Calculated properties

r²SCAN+U run on Y2NiPdO6 [P21/c] finished: linear pressure coefficient of Eg = 4.7 meV/GPa, calculated volumetric deformation potential of the energy gap = -0.88 eV, calculated direct band gap deformation potential ∂Eg,dir/∂ln V = -1.62 eV, logarithmic volume derivative of the magnetic moment = 0.12, inverse volume compressibility = 186 GPa
r2SCAN meta-GGA run on In2 O3 [Pbcn, no. 60] finished: linear pressure coefficient of Eg = 35.7 meV/GPa, calculated volumetric deformation potential of the energy gap = -6.56 eV, calculated direct band gap deformation potential ∂Eg,dir/∂ln V = -6.18 eV, inverse volume compressibility = 183 GPa; vs experiment: In2 O3 (Ia-3): bulk modulus 184 GPa (powder, synchrotron XRD in diamond anvil cell at room temperature)
r2SCAN meta-GGA run on B1 KH finished: linear pressure coefficient of Eg = 8.9 meV/GPa, calculated volumetric deformation potential of the energy gap = -0.13 eV, calculated direct band gap deformation potential ∂Eg,dir/∂ln V = -0.13 eV, inverse volume compressibility = 14.5 GPa; vs experiment: bulk modulus 15.6 GPa (powder, high-pressure X-ray diffraction)
r2SCAN meta-GGA run on CaCuScTe2S [Cmcm] finished: linear pressure coefficient of Eg = -45.0 meV/GPa, calculated volumetric deformation potential of the energy gap = 2.47 eV, calculated direct band gap deformation potential ∂Eg,dir/∂ln V = 1.76 eV, inverse volume compressibility = 55.0 GPa
r²SCAN+U run on AuV2O6 [P-1] finished: linear pressure coefficient of Eg = 5.8 meV/GPa, calculated volumetric deformation potential of the energy gap = -0.13 eV, calculated direct band gap deformation potential ∂Eg,dir/∂ln V = 0.66 eV, logarithmic volume derivative of the magnetic moment = 0.06, inverse volume compressibility = 22.9 GPa
r2SCAN meta-GGA run on potassium Kurrol's salt (KPO3) [P21/c] finished: linear pressure coefficient of Eg = 109 meV/GPa, calculated volumetric deformation potential of the energy gap = -3.06 eV, calculated direct band gap deformation potential ∂Eg,dir/∂ln V = -3.06 eV, inverse volume compressibility = 28.1 GPa
r2SCAN meta-GGA run on F6 Nb1 Sn1 [C2/m, no. 12] finished: linear pressure coefficient of Eg = -62.8 meV/GPa, calculated volumetric deformation potential of the energy gap = 0.55 eV, calculated direct band gap deformation potential ∂Eg,dir/∂ln V = -0.07 eV, logarithmic volume derivative of the magnetic moment = 0.03, inverse volume compressibility = 8.7 GPa
r2SCAN meta-GGA run on orthorhombic CaPbO3 finished: linear pressure coefficient of Eg = 27.1 meV/GPa, calculated volumetric deformation potential of the energy gap = -3.49 eV, calculated direct band gap deformation potential ∂Eg,dir/∂ln V = -3.49 eV, inverse volume compressibility = 129 GPa
r2SCAN meta-GGA run on wurtzite BeTe finished: linear pressure coefficient of Eg = -29.6 meV/GPa, calculated volumetric deformation potential of the energy gap = 1.74 eV, calculated direct band gap deformation potential ∂Eg,dir/∂ln V = -2.36 eV, inverse volume compressibility = 58.9 GPa; vs experiment: BeTe (F-43m): bulk modulus 66.8 GPa
r2SCAN meta-GGA run on CoSi3P3 [P21] finished: linear pressure coefficient of Eg = 8.4 meV/GPa, calculated volumetric deformation potential of the energy gap = -1.07 eV, calculated direct band gap deformation potential ∂Eg,dir/∂ln V = -0.12 eV, inverse volume compressibility = 127 GPa
r²SCAN+rVV10 run on galena (PbS) [Fm-3m, no. 225] finished: linear pressure coefficient of Eg = -63.6 meV/GPa, calculated volumetric deformation potential of the energy gap = 3.85 eV, calculated direct band gap deformation potential ∂Eg,dir/∂ln V = 3.85 eV, inverse volume compressibility = 60.6 GPa; vs experiment: pressure slope of the gap -91 meV/GPa (295 K, direct gap, optical absorption edge), bulk modulus 58.6 GPa (295 K, Voigt-Reuss-Hill average of measured elastic constants)
r2SCAN meta-GGA run on Hf1 Li2 N2 [P-3m1, no. 164] finished: linear pressure coefficient of Eg = -1.2 meV/GPa, calculated volumetric deformation potential of the energy gap = 0.17 eV, calculated direct band gap deformation potential ∂Eg,dir/∂ln V = 0.51 eV, inverse volume compressibility = 140 GPa
r²SCAN+U run on ZnMnF4 [P21/c] finished: linear pressure coefficient of Eg = -9.6 meV/GPa, calculated volumetric deformation potential of the energy gap = 0.97 eV, calculated direct band gap deformation potential ∂Eg,dir/∂ln V = 0.72 eV, logarithmic volume derivative of the magnetic moment = 0.04, inverse volume compressibility = 100 GPa
r²SCAN+rVV10 run on TiP2S6 [R3] finished: linear pressure coefficient of Eg = -57.6 meV/GPa, calculated volumetric deformation potential of the energy gap = 1.14 eV, calculated direct band gap deformation potential ∂Eg,dir/∂ln V = 1.02 eV, inverse volume compressibility = 19.8 GPa
r2SCAN meta-GGA run on Ba3 F3 N1 [P2_1/m, no. 11] finished: linear pressure coefficient of Eg = -22.6 meV/GPa, calculated volumetric deformation potential of the energy gap = 1.05 eV, calculated direct band gap deformation potential ∂Eg,dir/∂ln V = 1.13 eV, inverse volume compressibility = 46.4 GPa
r²SCAN+rVV10 run on C22H32Na2O16 [P-1, no. 2] finished: linear pressure coefficient of Eg = -69.4 meV/GPa, calculated volumetric deformation potential of the energy gap = 1.31 eV, calculated direct band gap deformation potential ∂Eg,dir/∂ln V = 0.99 eV, inverse volume compressibility = 18.9 GPa